Calculated properties

crystal  space group  system  theory  remark  result  experimental value
Mn2RuC6P6  P-31m, #162  -  r²SCAN  not the ground state  net moment 0.7 μB per atom  -
MnRhPtIn  F-43m, #216  -  r²SCAN  -  energy of formation -0.6 eV per atom  -
TiPt2S6  C2/m, #12  -  HSE06+D3(BJ)  -  energy of formation -0.8 eV per atom  -
Cu2Au2Ag  C2/c, #15  -  PET-OMat-S (machine-learned potential)  -  volume 16 Å³ per atom  -
Fr2AsOCl4F  I4mm  -  r²SCAN  -  volume 30 Å³ per atom  -
Rh6CuNiAl4  I4/mmm  -  PBEsol  -  bulk modulus 217 GPa  -
BaRuCoAs2  I-4m2  -  MACE-MPA-0 (machine-learned potential)  -  lowest optical phonon at the zone centre (negative if imaginary) 79.90 cm⁻¹  -
SiO2  Pna2_1, #33  -  r²SCAN  -  lattice constant a 5.057 Å; lattice constant c 5.024 Å; density 2.247 g/cm³; mean distance to the nearest neighbour 1.612 Å  SiO2 (amorphous, fused quartz glass): density 2.2 g/cm³ (293 K)
Ga2Al4N3As3  P3m1, #156  -  HSE06  -  energy of formation -0.4 eV per atom  -
NbIrNiAl  F-43m  -  LDA  -  volume 14 Å³ per atom  -
ordered Cd0.5Zn0.5SiSb0.5P1.5  P1, #1  -  r²SCAN  -  energy of formation -0.2 eV per atom  -
SrZn2N2  P-3m1, #164  -  SOGGA11-X  -  calculated smallest direct gap 3.357 eV  band gap 1.6 eV (powder)
SnSi2Ge3  I-4m2, #119  uniaxial strain ∥ [001]: -2%  PBEsol  -  volume 23 Å³ per atom  -
PbCu2O3  Cmmm, #65  in the unit cell of BaCu2O3  HSE06  doubtful: a control may not isolate what it is meant to, or may not be quite as described  lowest optical phonon at the zone centre (negative if imaginary) -191.1 cm⁻¹  -
B2NP  P-4m2, #115  at 2 GPa  HSE06  -  lowest optical phonon at the zone centre (negative if imaginary) 433.4 cm⁻¹  -
ordered Sn0.5Si0.5O2  Cmmm, #65  at 10 GPa  PBEsol  without LO-TO splitting  top optical phonon 877 cm⁻¹  -